Simulation summary

| Compound | Space group | System | Theory | Remark | Result | expt. |
|---|---|---|---|---|---|---|
| CaCu₂SiS₄ | I4̄2m | -0.8% uniaxial strain parallel to [100] | GGA-PBEsol | - | energy relative to the unstrained cell 0.162 meV/atom; uniaxial stress, positive in tension -0.334 GPa | - |
| La₄YLiS₈ | I4̄ | - | HSE | - | energy of formation -2.28 eV/atom | - |
| PbMoF₆ | R3̄ | - | GGA-PBEsol | - | bulk modulus 5 GPa | - |
| MgZn4O5 | R3m | - | mBEEF | - | calculated smallest direct gap 1.668 eV | Zn0.8Mg0.2O (alloy, Fm-3m): smallest direct gap = 4.73 eV (film, abstract says band gap) |
| Ba₂CdCaSe₄ | P2/m | - | AM05 | - | mean electron mass 0.18 m_e | - |
| YCoC₂ | Amm2 | - | HSE | - | calculated band gap 0.00 eV | - |
| V₄WRu | Cmmm | (001) in-plane biaxial strain of -2% | GGA-PBEsol | - | volume 13.0 Å³/atom | - |
| SnGe₅P₆ | Cm | - | HSE06+D3(BJ) | - | calculated band gap 0.00 eV | - |
| Sr₂Sc₂O₅ | C2/m | - | PET-OMat-S (machine-learned potential) | - | bulk modulus 117 GPa | - |
| In₂Al₂N₃As | Cm | - | LAK | - | density of states within about 0.2 eV of the Fermi level 0.037 states/eV per atom | - |
| MgLa2GeO6 | R-3 | +2% uniaxial strain along [11-20] | HSE | - | calculated band gap 5.89 eV | - |
| LaNiN2 | P4/mmm | - | r2SCAN+rVV10 | - | volume 13.0 Å³/atom | - |
| LaMnGe | P4/nmm | - | PBEsol+SOC | - | density of states within about 0.2 eV of the Fermi level 0.815 states/eV per atom; largest spin moment on one atom 1.996 μB; largest orbital moment on one atom, in size 0.015 μB | ordered moment = 3.58 μB (for Mn, 2 K, neutron powder diffraction) |
| HfTi₂Hg₃ | P4/mmm | - | GGA-PBEsol | - | density of states within about 0.2 eV of the Fermi level 0.796 states/eV per atom; shear modulus (Hill average) 38.22 GPa; Young's modulus (Hill average) 104.2 GPa; elastic constant C11 145.1 GPa; elastic constant C12 111.7 GPa; elastic constant C13 122.0 GPa | - |
| NaHSeO4 | I-4 | - | DFT-LDA | doubtful: it includes the strain energy of another functional's geometry | energy of formation -1.01 eV/atom | NaHSeO4 (phase not stated): formation enthalpy = -821.4 kJ/mol (298 K) |
| α-Li₃BN₂ | - | under an applied pressure of 10 GPa | SOGGA | - | lowest optical phonon at the zone centre (negative if imaginary) 115.9 cm⁻¹ | - |